At the SevenNet-l3i5 (machine-learned potential) level, MgZnGa4O8 in No. 216 (+1.2% equibiaxial strain in (110)) shows a cell volume per atom of 11.0 Å3/atom.
According to rev-vdW-DF2, PbSiSe3 in No. 160 (-0.8% equibiaxial strain in (0001)) has a cell volume per atom of 25.1 Å3/atom.
According to MACE-MPA-0 (machine-learned potential), trimanganese carbide in No. 62 has a cell volume per atom of 9.2 Å3/atom.
At the DFT-PBE level, Au2Ag2SnSb in No. 25 shows a cell volume per atom of 23.7 Å3/atom.
According to GFN1-xTB (tight binding), Ge5Si in P3m1 (+1% biaxial strain in the (0001) plane) has a cell volume per atom of 24.3 Å3/atom.
At the r2SCAN+D4 level, rock-salt lutetium monotelluride shows a cell volume per atom of 26.9 Å3/atom. Experimentally, it has a volume of 26.48 Å³/atom (diffraction).
At the PET-OMat-S (machine-learned potential) level, MgY4ScOs2 in No. 166 (at 3 GPa) shows a cell volume per atom of 21.7 Å3/atom.
According to DFT (LDA), gallium sesquitelluride in No. 9 has a cell volume per atom of 29.9 Å3/atom.